Computed values

kesterite-type Cu2ZnSnS4, +2% [001] uniaxial strain by HSE06 hybrid DFT -> calculated direct band gap 1.442 eV, strain-induced change in total energy 1.347 meV/atom, uniaxial stress (tension positive) 1.087 GPa
orthorhombic MgSiN2 (Pna21) by r2SCANh -> calculated direct band gap 5.937 eV [measured: MgSiN2 (Pna21): smallest direct gap = 6.35 eV (film, optical transmittance)]
Ga2S2Te (Cc), +1.5% uniaxial strain along [100] by B1WC -> calculated direct band gap 2.679 eV
CdAg2TiS4 (I-4) by RS-DDH+SOC -> calculated direct band gap 2.506 eV
monoclinic ordered Mg0.25Zn0.75Te0.25Se0.75 (Pm) by HSE06 hybrid DFT -> calculated direct band gap 2.118 eV
rhombohedral ordered Ga0.5Al0.5N (R3m) by DFT-LDA -> calculated direct band gap 2.836 eV
tetragonal RbKCaH4 (I4mm) by r2SCAN+D3(BJ) -> calculated direct band gap 3.866 eV
Sr2SnO4 (P21/m), at 4 GPa by rev-vdW-DF2 -> calculated direct band gap 2.617 eV [measured: Sr2SnO4 (Cmce) at ambient pressure: optical gap = 4.6 eV (roughly, at an unstated temperature, by optical absorption)]